compound & symmetry & case & method & remark & me* [m0] & lab value \\
\hline
Ga4PAs3 & I-42m & -3% biaxial strain in the (001) plane & TASK & doubtful & 0.09 & GaP0.25As0.75 (alloy, F-43m): electron mass = 0.15 m_e (5.7e+18 carriers per cm³, 300 K, n-type, reflectivity and Faraday rotation) \\
SnGe2O6 & C2 & -1% biaxial strain in the (010) plane & PBEsol & - & 0.37 & - \\
tetragonal Sr2AlNbO6 & P4/mmm, tetragonal & - & TPSS & doubtful & 0.39 & - \\
Mg2ZnO3 & P-3m1 & -1.6% uniaxial strain along [0001] & r2SCAN & - & 0.34 & - \\
orthorhombic MgSiN2 & - & -2% axial strain in the [100] direction & PBE & - & 0.35 & - \\
monoclinic La2MnSnO6 & C2/m, monoclinic & - & PBEsol & - & 0.52 & - \\
trigonal TiSi3C4 & P3m1, trigonal & - & r2SCAN & - & 0.91 & - \\
BeHgS2 & R3m & - & r2SCAN & - & 0.17 & - \\
monoclinic Sc2GeHfO7 & Cm, monoclinic & - & PBE & - & 1.64 & - \\
B4NPAs2 & P-42m & - & PBEsol & doubtful: the gap is so narrow that the bands may be inverted & 0.34 & - \\
defect chalcopyrite CdGa2Se4 & I-4 & - & r2SCAN & - & 0.16 & electron mass = 0.14 m_e (single crystal, 13 K, analysis of measured exciton spectra) \\
WMoTe4 & P-6m2 & - & PBE & - & 0.46 & - \\
orthorhombic YAuTi2O6 & Pmn21, orthorhombic & - & r2SCAN & - & 2.11 & - \\
trigonal In3GaSe4 & P3m1, trigonal & (10-10) plane strained biaxially by +1% & PBE+D3(BJ) & doubtful: the gap is so narrow that the bands may be inverted & 0.07 & - \\
monoclinic Sc2TiSiO7 & Cm, monoclinic & - & optB88-vdW & doubtful & 3.36 & - \\
monoclinic Sn3SiO8 & P2, monoclinic & - & mBJ & - & 0.28 & - \\